Q: What does DFT-PBE give for Mg2AsF (space group No. 166) (at a pressure of 10 GPa)?
A: The calculated band gap E_g is 1.07 eV.

Q: What does SevenNet-l3i5 (machine-learned potential) give for Cd2SSe (space group No. 160) (R3m ordering, 50% unlike pairs)?
A: The energy relative to the R3m ordering with 25% unlike pairs is -0.283 meV atom⁻¹.

Q: What does DFT-PBEsol give for Al4PSb3 (space group Pmm2) (+2% biaxial strain in the (001) plane)?
A: The atomic volume is 27.3 Å³/atom.

Task: estimate the DFT-PBE result for SnSi3O8 (space group No. 5).
Answer: enthalpy of formation -2.31 eV atom⁻¹

Q: What does PET-MAD-S 1.6 (machine-learned potential) give for RbLuF4 (space group R-3m)?
A: The atomic volume is 16.3 Å³/atom.

Q: What does DFT-PBEsol give for Pb2GeSi (space group No. 160) (at the lattice parameters of Sn2GeSi) (remark: doubtful)?
A: The N(E) within ~0.2 eV of E_F is 0.087 states/eV per atom.

Q: What does r²SCAN+rVV10 give for Ta2Se5 (space group No. 139)?
A: The calculated band gap E_g is 0.00 eV.

Task: estimate the PBEsol+D3(BJ) result for SnO (space group Pmn21) (+1% uniaxial strain along [001], other dimensions held) (remark: doubtful: it relaxed to a cell whose proportions differ from the given one's by over 8%).
Answer: strain-induced change in total energy 0.283 meV atom⁻¹ and axial stress under uniaxial loading (tensile positive) 0.503 GPa

Q: What does DFT-PBEsol give for Ti2SnPbO6 (space group No. 123) (at the lattice parameters of PbSnZr2O6) (remark: doubtful)?
A: The electron band mass is 0.74 m0.

Q: What does HSEsol give for strontium titanium oxide (space group No. 99)?
A: The calculated E_g^dir is 3.803 eV.
In experiments on SrTiO3 (cubic perovskite, Pm-3m), the smallest direct gap is 3.75 eV (Γ-Γ).

Q: What does rigid-ion Morse (force field) give for Zn5MgO6 (space group No. 8)?
A: The K_0 is 145 GPa.

Q: What does vdW-DF-cx give for AlGa3B2N6 (space group No. 38) (remark: doubtful)?
A: The hole effective mass (harmonic mean over directions) is 0.607 m0.

Q: What does PET-OMat-S (machine-learned potential) give for Ag3In (space group P-3m1) (-2.4% biaxial strain in the (0001) plane)?
A: The atomic volume is 19.1 Å³/atom.
As measured, unstrained Ag3In (Pm-3m) has a volume of 17.79 Å³/atom (diffraction).

Q: What does DFT-PBEsol give for InLiCs2Cl6 (space group No. 123) (uniaxial strain ε = +3.6% along [110])?
A: The lattice parameter a is 5.210 Å, the cell length c is 10.47 Å, the volumetric mass density is 3.510 g/cm^3, the mean nearest-neighbour (NN) spacing is 2.708 Å, the minimum first-shell distance around Cs is 3.432 Å and the longest Cs bond length in the first coordination shell is 3.432 Å.

Task: estimate the r²SCAN+rVV10 result for ReWSe4 (space group No. 11) (at a pressure of 6 GPa).
Answer: N(E) within ~0.4 eV of E_F 0.282 states/eV per atom

Task: estimate the EAM (force field) result for Pt (space group Fm-3m).
Answer: K_0 281 GPa
In experiments on Pt (Fm-3m), the bulk modulus is 279 GPa.

Q: What does EAM (force field) give for D022 titanium trialuminide (uniaxial strain ε = -0.8% along [110]) (remark: doubtful: it relaxed to a cell whose proportions differ from the given one's by over 8%)?
A: The strain-induced change in total energy is 0.238 meV atom⁻¹ and the axial stress under uniaxial loading (tensile positive) is -0.578 GPa.

Task: estimate the r²SCAN+rVV10 result for HfSSe (space group No. 12).
Answer: hole effective mass (harmonic mean over directions) 0.282 m0

Task: estimate the SCAN result for B2 PdAl.
Answer: N(E) within ~0.2 eV of E_F 0.298 states/eV per atom, VRH shear modulus G 65.67 GPa, Young's modulus (Voigt–Reuss–Hill average) 175.4 GPa, stiffness matrix element C11 229.8 GPa, stiffness matrix element C12 151.9 GPa and stiffness matrix element C44 93.14 GPa

Task: estimate the DFT (LDA) result for a 2D sheet of Mo3WO12 (in-plane ε_xx = ε_yy = +1%).
Answer: hole effective mass (harmonic mean over directions) 1.220 m0

Q: What does DFT-PBEsol give for B2 ScRu (space group Pm-3m) (+3% uniaxial strain along [110]) (remark: without LO-TO splitting)?
A: The maximum zone-center phonon frequency (no LO-TO splitting) is 226 cm-1.

Q: What does DFT-PBE give for CoIrGeSi (space group No. 4) (uniaxial strain ε = -0.75% along [100])?
A: The lattice parameter a is 4.603 Å, the unit cell dimension b is 4.795 Å, the cell length c is 4.806 Å, the volumetric mass density is 11.02 g/cm^3, the mean nearest-neighbour (NN) spacing is 2.346 Å and the minimum first-shell distance around Ge is 2.376 Å.

Q: What does PET-MAD-S 1.6 (machine-learned potential) give for TlHF2 (space group No. 123)?
A: The stiffness matrix element C44 is 7.33 GPa.

Task: estimate the DFT-PBE result for Si2GeSn (space group No. 115) (uniaxial strain ε = -0.8% along [110]).
Answer: average Poisson strain 0.227 %